Simulation summary

cubic MnNi7 [Fm-3m] (-1.5% biaxial strain in the (001) plane) was studied in LDA, where its magnetic moment equals 0.91 μB per atom.

Within optB86b-vdW, spinel Ni2GeO4 (+1% biaxial strain in the (001) plane) is found to have a magnetic moment of 0.57 μB per atom.

rhombohedral Ni4Au [R-3m] (at 8 GPa) was studied in PBEsol, where its magnetic moment equals 0.47 μB per atom.

HfIrCo4 [F-43m] was studied in TM, where its magnetic moment equals 1.05 μB per atom.

trigonal WVS3Se [P3m1] (+1% biaxial strain in the (0001) plane) was studied in HSE06+D3(BJ), where its magnetic moment equals 0.17 μB per atom.

hexagonal CoB [P6_3/mmc] (on the lattice of IrB) was studied in HSE12s, where its magnetic moment equals 0.86 μB per atom.

Within HSE06, orthorhombic Pt2Co5NiGe4 [Fmm2] (remark: doubtful: the cell isn't fully relaxed) is found to have a magnetic moment of 0.66 μB per atom.

Ru2Co [P63/mmc] was studied in optPBE-vdW, where its magnetic moment equals 0.43 μB per atom.

Within optB86b-vdW+U, monoclinic Ag2CrInO4 [C2/m] (remark: not the ground state) is found to have a magnetic moment of 0.00 μB per atom.

Within HSE06, trigonal Ba3Fe2PbO9 [P-3m1] (remark: not the ground state) is found to have a magnetic moment of 0.53 μB per atom.

trigonal CoBi2O6 [P-31m] (+2.4% uniaxial strain along [0001], other dimensions held) was studied in r2SCAN+rVV10, where its magnetic moment equals 0.34 μB per atom.

Within LDA, hexagonal MnSi2 [P6_422] is found to have a magnetic moment of 0.31 μB per atom.

cubic Cs2CoCl6 [Fm-3m] was studied in HSE06, where its magnetic moment equals 0.11 μB per atom.

Within BEEF-vdW, cubic CrRu [Pm-3m] is found to have a magnetic moment of 0.98 μB per atom.

Mg2NiPd [Fm-3m] (on the lattice of Mg2NiCu) was studied in PBEsol, where its magnetic moment equals 0.00 μB per atom.

Within HSE06, cubic Cu7Co [Fm-3m] (on the lattice of Rh7Co) is found to have a magnetic moment of 0.27 μB per atom.

Within LDA, tetragonal Li2CoSnS4 [I-42m] is found to have a magnetic moment of 0.38 μB per atom.

Within r2SCAN+SOC, cubic TiN [Pm-3m] is found to have a magnetic moment of 0.15 μB per atom.

rhombohedral NiRhF6 [R-3] (on the lattice of ZnRhF6) was studied in HSE06, where its magnetic moment equals 0.38 μB per atom.

orthorhombic TiRhNiCu [Pmmm] (on the lattice of HfRhNiCu) was studied in PBEsol, where its magnetic moment equals 0.00 μB per atom.

orthorhombic CoMo3 [Immm] was studied in HSE06, where its magnetic moment equals 0.59 μB per atom.

CoPt3 [C2/m] (+3.6% biaxial strain in the (001) plane, other dimensions held) was studied in PBEsol, where its magnetic moment equals 0.74 μB per atom. In experiments on unstrained Co0.25Pt0.75 (Pm-3m), the saturation moment per atom is 0.61 μB.

Within PBEsol, V2Fe [Fmmm] is found to have a magnetic moment of 0.30 μB per atom.

Within rMGGAC, cubic CrRh3 [Pm-3m] is found to have a magnetic moment of 0.50 μB per atom.